DFT results

Sc2Gd2O (#123), at 8 GPa by HSE06 → magnetic moment 2.8 μB/atom
SnSi2O6 (#21), P2 order with 33% unlike pairs by PBEsol → volume 16 Å³/atom
Hg4STe3 (#160) by PET-MAD-S 1.6 (machine-learned potential) → formation energy -0.2 eV/atom
Al3Ga3InAs7 (#160), -0.75% biaxial strain in the (0001) plane by r²SCAN+D4 → volume 23 Å³/atom
2H-CuScO2, +3.6% shear strain between [1-100] and [11-20] by DD-r²SCANH → calculated smallest direct gap 4.043 eV [measured: unstrained CuScO2 (3-layer polytype, R-3m): optical gap = 3.88 eV (powder, UV-vis absorption spectra)]
Co4WTa5 (#123) by PBEsol → volume 14 Å³/atom
Sc4Ag2HgAl (R-3m), on the lattice of Sc4Ag2ZnAl by MS-PBEl → density of states within about 0.2 eV of the Fermi level 0.676 states/eV per atom
ScB4P5 (#82) by DD-RSH-CAM → calculated band gap 1.7 eV
Au2PtLa (#15), at 3 GPa by r2SCAN → volume 21 Å³/atom
Ag2MgF8 (#97) by HSE06 → volume 13 Å³/atom
HfTiBr6 (Fm-3m) by r2SCAN (remark: not the ground state) → density of states within about 0.2 eV of the Fermi level 0.649 states/eV per atom, spin polarisation near the Fermi level 100 %, shear modulus (Hill average) 20.19 GPa, Young's modulus (Hill average) 50.60 GPa, elastic constant C11 84.78 GPa, elastic constant C12 8.86 GPa
Li3Ag5 (#123) by PET-MAD-S 1.6 (machine-learned potential) → shear modulus (Hill average) 20.64 GPa, Young's modulus (Hill average) 52.57 GPa, elastic constant C11 74.39 GPa, elastic constant C12 19.88 GPa, elastic constant C13 30.79 GPa, elastic constant C33 43.54 GPa
Ta2Ni5Pd5 (Pmmm) by MS2 → reflectance at 589 nm 59.71 %, refractive index at 589 nm 3.925, extinction coefficient at 589 nm 3.835, refractive index at 193 nm 1.117, extinction coefficient at 193 nm 2.083
Ga (gallium) (#166), -0.75% biaxial strain in the (0001) plane by PET-MAD-S 1.6 (machine-learned potential) → energy relative to the unstrained cell 0.852 meV/atom, mean in-plane stress, positive in tension -0.862 GPa
MgPtO3 (P6322) by LDA (remark: doubtful) → electron effective mass 1.26 m_e
Pb4Cu4TeSSe4 (P-1) by HSE06 → calculated smallest direct gap 0.791 eV